{"compound": "Hg (mercury)", "space_group": "P6/mmm", "system": "substitutional Mg dopant (11-fold site), 1-in-27 replacement", "method": "DFT (PBEsol)", "remark": "doubtful", "lattice constant a [Å]": 5.225, "lattice constant c [Å]": 3.043}
{"compound": "GaAlO3", "space_group": "Pmn2_1", "method": "DFT (PBEsol)", "lattice constant a [Å]": 3.055, "lattice constant b [Å]": 4.691, "lattice constant c [Å]": 9.853, "density [g/cm³]": 3.403, "mean distance to the nearest neighbour [Å]": 1.741, "shortest distance between two atoms [Å]": 1.681}
{"compound": "filled skutterudite LaOs4P12", "space_group": "Im-3", "method": "DFT (PBEsol)", "lattice constant a [Å]": 8.072, "lab value": "a = 8.084 Å (powder)"}
{"compound": "Bi3Te2Se", "space_group": "P3m1", "method": "PBE+D3(BJ)", "lattice constant a [Å]": 4.349, "lattice constant c [Å]": 23.35}
{"compound": "SrFCl", "space_group": "P6_3/mmc", "method": "DFT (PBEsol)", "lattice constant a [Å]": 4.119, "lattice constant c [Å]": 8.237, "density [g/cm³]": 3.898, "mean distance to the nearest neighbour [Å]": 2.634, "shortest distance between two atoms [Å]": 2.378}
{"compound": "CuPt-ordered InGaAs2", "space_group": "R3m", "method": "DFT (PBEsol)", "lattice constant a [Å]": 4.160, "lattice constant c [Å]": 20.44, "density [g/cm³]": 5.438, "mean distance to the nearest neighbour [Å]": 2.506, "shortest distance between two atoms [Å]": 2.459}
{"compound": "B20 manganese monosilicide", "method": "DFT-LDA", "lattice constant a [Å]": 4.435, "density [g/cm³]": 6.323, "mean distance to the nearest neighbour [Å]": 2.244, "shortest distance between two atoms [Å]": 2.244, "lab value": "a = 4.558 Å (B20, powder, 298 K, XRD Rietveld refinement), density = 5.82 g/cm³"}
{"compound": "InGaO3", "space_group": "P6_3/mmc", "method": "DFT (PBE)", "lattice constant a [Å]": 3.369, "lattice constant c [Å]": 12.22, "lab value": "a = 3.31, c = 12.039 Å (database record of J. Inorg. Nucl. Chem. 30)"}
{"compound": "SnC7", "space_group": "P-43m", "method": "r2SCAN meta-GGA", "lattice constant a [Å]": 4.016}
{"compound": "spinel cadmium gallate", "method": "DFT (PBEsol)", "lattice constant a [Å]": 8.637, "lab value": "a = 8.59 Å (spinel)"}
{"compound": "ordered Hf0.5Ti0.5GeO4", "space_group": "Cmmm", "method": "DFT (PBE)", "lattice constant a [Å]": 6.499, "lattice constant b [Å]": 6.602, "lattice constant c [Å]": 5.977}
{"compound": "GeSi2O6", "space_group": "C2", "system": "Si-site B, 25% B substitution", "method": "DFT (PBEsol)", "lattice constant a [Å]": 8.602, "lattice constant b [Å]": 4.774, "lattice constant c [Å]": 5.373, "mean distance from the doped site to its 4 nearest neighbours [Å]": 1.463, "change in volume per atom [%]": -5.999}
{"compound": "ScAl5N6", "space_group": "R3", "method": "DFT-LDA", "lattice constant a [Å]": 5.503, "lattice constant c [Å]": 14.78}
{"compound": "β-lutetium pyrosilicate", "method": "DFT (PBE)", "lattice constant a [Å]": 6.764, "lattice constant b [Å]": 8.869, "lattice constant c [Å]": 4.761, "lab value": "a = 6.762, b = 8.835, c = 4.711 Å (293 K, X-ray diffraction, on the paper's own axes)"}
{"compound": "ordered Si0.5Ge0.5", "space_group": "C2/c", "method": "r2SCAN meta-GGA", "lattice constant a [Å]": 9.583, "lattice constant b [Å]": 6.800, "lattice constant c [Å]": 6.787, "density [g/cm³]": 4.263, "mean distance to the nearest neighbour [Å]": 2.372, "β of the conventional cell [°]": 134.8}
{"compound": "CdZn2S3", "space_group": "P3m1", "system": "S-site As (next to 1 Cd and 3 Zn), 8.33% As substitution", "method": "DFT (PBE)", "lattice constant a [Å]": 3.952, "lattice constant c [Å]": 9.892, "mean distance from the doped site to its 4 nearest neighbours [Å]": 2.497, "change in volume per atom [%]": 1.096}
{"compound": "ordered Cd0.25Zn0.75S0.75Se0.25", "space_group": "Cm", "system": "biaxially strained by +1.6% in the ordered crystal's own (001) plane", "method": "DFT (PBE)", "lattice constant a [Å]": 14.69, "lattice constant b [Å]": 4.034, "lattice constant c [Å]": 6.860}
{"compound": "TiSnS2Se2", "space_group": "C2/m", "method": "PBE+D3(BJ)", "lattice constant a [Å]": 13.10, "lattice constant b [Å]": 3.580, "lattice constant c [Å]": 6.449, "density [g/cm³]": 4.853, "mean distance to the nearest neighbour [Å]": 2.529, "β of the conventional cell [°]": 118.4}
{"compound": "δ3-molybdenum mononitride", "method": "DFT (PBEsol)", "lattice constant a [Å]": 5.675, "lattice constant c [Å]": 5.620, "lab value": "a = 5.725, c = 5.608 Å (hexagonal, superstructure cell with doubled axes)"}
{"compound": "LaNi2Ge2", "space_group": "I4/mmm", "method": "DFT (PBEsol)", "lattice constant a [Å]": 4.155, "lattice constant c [Å]": 9.776, "density [g/cm³]": 7.900, "mean distance to the nearest neighbour [Å]": 2.532, "shortest distance between two atoms [Å]": 2.363, "lab value": "a = 4.187, c = 9.918 Å (CeAl2Ga2 type)"}
{"compound": "In3Ga2AlN6", "space_group": "P3m1", "system": "Ga-site Cd (site 2 of 2), 1-in-6 replacement", "method": "r2SCAN meta-GGA", "lattice constant a [Å]": 3.365, "lattice constant c [Å]": 16.56, "mean distance from the doped site to its 4 nearest neighbours [Å]": 2.242, "change in volume per atom [%]": 1.915}
{"compound": "NbMoN2", "space_group": "P-6m2", "method": "DFT (PBEsol)", "lattice constant a [Å]": 2.891, "lattice constant c [Å]": 5.673}
{"compound": "TiCrO4", "space_group": "Cmmm", "method": "DFT (PBEsol)", "lattice constant a [Å]": 6.375, "lattice constant b [Å]": 6.404, "lattice constant c [Å]": 2.904, "density [g/cm³]": 4.591, "mean distance to the nearest neighbour [Å]": 1.906, "shortest distance between two atoms [Å]": 1.892}
{"compound": "Sc2InY2N5", "space_group": "Immm", "method": "DFT (PBEsol)", "lattice constant a [Å]": 3.303, "lattice constant b [Å]": 4.671, "lattice constant c [Å]": 16.52, "density [g/cm³]": 5.898, "mean distance to the nearest neighbour [Å]": 2.290, "shortest distance between two atoms [Å]": 2.245}